We ran PET-OMAD-S (machine-learned potential) on InAlSb2 (P-4m2) (-1.5% biaxial strain in the (001) plane) and found that its volume is 31 Å³ per atom.

When rock-salt TiN (Fm-3m) (-2.4% [110] uniaxial strain) is calculated with MEAM (force field), the volume is 9 Å³ per atom. As measured, unstrained TiN (Fm-3m) has a volume of 9.51 Å³/atom (diffraction).

We ran PBEsol on ordered Hg0.5Zn0.5Se (P3m1) and found that its volume is 26 Å³ per atom.

We ran PBEsol on CaC2 (I4/mmm) (P = 5 GPa) and found that its volume is 14 Å³ per atom. As measured, CaC2 (P-1) at ambient pressure has a volume of 16.32 Å³/atom (diffraction).

When cubic BSb is calculated with LDA, the volume is 17 Å³ per atom.

We ran MACE-MPA-0 (machine-learned potential) on ordered Ga0.5In0.5N (R-3m) and found that its volume is 11 Å³ per atom.

When LiI (Fm-3m) (-1.5% biaxial strain parallel to (001)) is calculated with LDA, the volume is 24 Å³ per atom. Experiment gives unstrained LiI (Fm-3m) a volume of 27.00 Å³/atom (diffraction).

We ran r2SCAN on HfRuN (P3m1) and found that its volume is 13 Å³ per atom.

We ran PET-OMat-S (machine-learned potential) on TaKO3 (Pm-3m) (+2.4% biaxial strain parallel to (001)) and found that its volume is 14 Å³ per atom. In the lab, unstrained TaKO3 (Pm-3m) shows a volume of 12.69 Å³/atom (298 K, diffraction).

When PbSc3Se4 (Pm-3m) is calculated with PBEsol, the volume is 22 Å³ per atom.

When wurtzite ZnS (P63mc) (P = 7.5 GPa) is calculated with Stillinger-Weber (force field), the volume is 19 Å³ per atom. Experimentally, ZnS (P63mc) at ambient pressure has a volume of 19.81 Å³/atom (diffraction).

We ran r2SCAN on A15 GaNb3 and found that its volume is 17 Å³ per atom. Experimentally, GaNb3 (Pm-3n) has a volume of 17.21 Å³/atom (diffraction).

We ran RPBE+D3 on Zn2CaP2 (P-3m1) and found that its volume is 19 Å³ per atom. Measurements on it find a volume of 19.31 Å³/atom (diffraction).

When HfTaC2 (P-3m1) is calculated with r2SCAN, the volume is 12 Å³ per atom.

We ran PET-OMat-S (machine-learned potential) on β-AgLi (Pm-3m) (+1% biaxial strain parallel to (110)) and found that its volume is 16 Å³ per atom. When unstrained AgLi (Pm-3m) is measured, the volume is 15.90 Å³/atom (diffraction).

We ran LDA on TiSiC2 (P-4m2) (-1.6% biaxial strain parallel to (110)) and found that its volume is 11 Å³ per atom.